O1-nickel dioxide (space group P-3m1, No. 164), biaxially strained by -1.5% in the (0001) plane | DFT (LDA) (remark: without LO-TO splitting) | highest phonon wavenumber at q = 0 (without LO–TO splitting) 678 cm⁻¹
Ni3Sb (space group P6_3/mmc, No. 194) | DFT (r2SCAN) (remark: without LO-TO splitting) | highest phonon wavenumber at q = 0 (without LO–TO splitting) 260 cm⁻¹
CdHgO2 (space group R3m, No. 160), cell parameters taken from HgZnO2 | DFT (PBEsol) (remark: without LO-TO splitting) | highest phonon wavenumber at q = 0 (without LO–TO splitting) 647 cm⁻¹
Al2AsSb (space group R3m, No. 160) | PET-MAD-S 1.6 (machine-learned potential) (remark: without LO-TO splitting) | highest phonon wavenumber at q = 0 (without LO–TO splitting) 368 cm⁻¹
cubic boron arsenide (space group F-43m, No. 216), biaxially strained by -2.4% in the (001) plane | DFT (PBEsol) (remark: without LO-TO splitting) | highest phonon wavenumber at q = 0 (without LO–TO splitting) 720 cm⁻¹ [experiment: unstrained BAs (zinc blende, F-43m): highest zone-centre phonon 698 cm⁻¹ (single crystal, 294 K, Raman spectroscopy)]
GeSe (germanium monoselenide), freestanding sheet | PET-OMAD-S (machine-learned potential) (remark: without LO-TO splitting) | highest phonon wavenumber at q = 0 (without LO–TO splitting) 229 cm⁻¹
CaS (calcium sulphide) (space group Fm-3m, No. 225), cell parameters taken from CaSe | DFT (PBEsol) (remark: without LO-TO splitting) | highest phonon wavenumber at q = 0 (without LO–TO splitting) 169 cm⁻¹ [experiment: unstrained CaS (Fm-3m): highest zone-centre phonon 229 cm⁻¹ (single crystal, infrared reflection)]
PtS2 (platinum(IV) sulfide) (space group P-3m1, No. 164), ε_biax = +1.6% in the (0001) plane, all other strains zero | PBE+D3(BJ) (remark: without LO-TO splitting) | highest phonon wavenumber at q = 0 (without LO–TO splitting) 320 cm⁻¹ [experiment: PtS2 (P-3m1): highest zone-centre phonon 343 cm⁻¹ (film, Raman)]
WMoS2Se2 (space group Cm), +1.6% uniaxial strain along [010] | PBE+D3(BJ) (remark: without LO-TO splitting) | highest phonon wavenumber at q = 0 (without LO–TO splitting) 403 cm⁻¹
tetragonal tungsten disilicide (space group I4/mmm, No. 139) | PET-MAD-S 1.6 (machine-learned potential) (remark: without LO-TO splitting) | highest phonon wavenumber at q = 0 (without LO–TO splitting) 450 cm⁻¹ [experiment: WSi2 (I4/mmm): highest zone-centre phonon 450 cm⁻¹ (film, Raman scattering)]
SnHfS4 (space group P2/m, No. 10), biaxially strained by +3% in the (100) plane | PBE+D3(BJ) (remark: without LO-TO splitting) | highest phonon wavenumber at q = 0 (without LO–TO splitting) 311 cm⁻¹
RhRu3 (space group Pm-3m, No. 221), biaxially strained by +2% in the (110) plane | DFT (PBE) (remark: without LO-TO splitting) | highest phonon wavenumber at q = 0 (without LO–TO splitting) 189 cm⁻¹